DFT results

| Formula | Symmetry | System | Theory | Remark | Result | experimental value |
|---|---|---|---|---|---|---|
| Sc₄S₃ | R-3m | - | DFT (LDA) | - | atomic volume 18 Å^3/atom | - |
| Ti2ZrSnS8 | Cm | - | PBEsol+DMFT | - | maximum dynamically screened moment of a d shell in the paramagnetic state 0.048 Bohr magnetons; maximum instantaneous local moment of a d shell 1.421 Bohr magnetons | - |
| Cs₂HgTe | Fm-3m | - | LMBJ | - | calculated band gap Eg 2.5 eV | - |
| ZrCoNiSi2 | I-4m2 | -1% uniaxial strain along [001] | hybrid DFT (HSE06) | - | calculated band gap Eg 0.0 eV | - |
| RuPt | Pm-3m | - | AM05 | without LO-TO splitting | highest phonon wavenumber at q = 0 (without LO–TO splitting) 173 1/cm | - |
| RbLi₂BiBr₃Cl₃ | P1 | - | HISS | - | calculated direct band gap 4.865 eV | - |
| Mg₂Zn₃Se₄Te | R3m | uniaxial ε_[1-100] = -3.6%, ε⊥ = 0 | DFT (r2SCAN) | - | softest optical mode frequency at q = 0 (negative if unstable) 25.86 1/cm | - |
| CsNaS | R-3m | - | PET-OMAD-S (machine-learned potential) | - | stiffness matrix element C44 11.12 GPa; VRH Poisson's ratio 0.273; speed of sound (longitudinal, polycrystalline) 2.642 km s⁻¹; aggregate shear-wave velocity VS 1.475 km s⁻¹; Debye temperature ΘD from the average sound velocity 151.9 K | - |
| Cs₃LaLu₂S₆ | Cm | - | hybrid DFT (HSE06) | doubtful: it includes the strain energy of another functional's geometry | formation energy -2.0 eV/atom | - |
| In₃PS₃ | Cm | in the unit cell of In₃AsS₃ | DFT (r2SCAN) | without LO-TO splitting | highest phonon wavenumber at q = 0 (without LO–TO splitting) 347 1/cm | - |
| AlGa₃N₃P | Cm | - | hybrid DFT (HSE06) | - | formation energy -0.5 eV/atom | - |
| KNa₃C₄N₄ | Fmm2 | - | RPA@r2SCAN | - | formation energy -0.4 eV/atom | - |
| Mg2YFe2 | I4/mmm | - | DFT (LDA) | - | D(E) averaged from about 0.2 eV below to about 0.2 eV above EF 0.565 states/eV per atom; spin polarisation of the electronic states near the Fermi level -15.63 %; highest spin magnetic moment among all atomic sites 1.687 Bohr magnetons | - |
| Co₂NiCu₃Sn₆ | R-3 | under 12 GPa pressure | r2SCAN+SOC | - | calculated band gap Eg 0.0 eV | - |
| Au2POF5 | Imm2 | on the lattice of Ag2POF5 | MS1 | - | calculated direct band gap 0.912 eV | - |
| OsRuFe₂P₈ | C2/m | - | mTASK | - | conduction-band effective mass 1.14 m_e | - |
| zinc-blende MgSe | - | +1.6% (001) biaxial strain | PET-OMat-S+D3(BJ) (machine-learned potential) | - | atomic volume 26 Å^3/atom | - |
| In₂S₂Te | Immm | - | WC | - | D(E) averaged from about 0.2 eV below to about 0.2 eV above EF 0.294 states/eV per atom | - |
| Cs₂Rb₂AuBr₃ | Cmmm | - | rMS-RPBEl | - | formation energy -1.4 eV/atom | - |
| Sr₂SnO₄ | Cmce | - | DD-r2SCANH | - | calculated band gap Eg 6.0 eV | optical gap = 4.6 eV (roughly, at an unstated temperature, by optical absorption) |
| Sr₄TiSnO₈ | C2/m | - | DFT (r2SCAN) | doubtful: the cell and its end members may not have kept one structure | ΔE_mix vs. Cmce Sr₂SnO₄ and Cmce Sr₂TiO₄ 4.751 meV/atom | - |
| MgY₃N | Pm-3m | in the unit cell of MgSc₃N | WC | - | D(E) averaged from about 0.2 eV below to about 0.2 eV above EF 0.799 states/eV per atom | - |
| Sr₂Ag₂PAs | P-6m2 | under 1 GPa pressure | hybrid DFT (HSE06) | - | lattice parameter a 4.467 Å; c-axis length 8.267 Å; ρ_calc 5.775 g/cm³; ⟨dNN⟩ 2.815 Å; minimum first-shell distance around Sr 3.287 Å; longest Sr–neighbour distance in the first coordination sphere 3.323 Å | - |
| HfZr₂SiO₈ | I-42m | under 15 GPa pressure | hybrid DFT (HSE06) | - | calculated direct band gap 6.343 eV | - |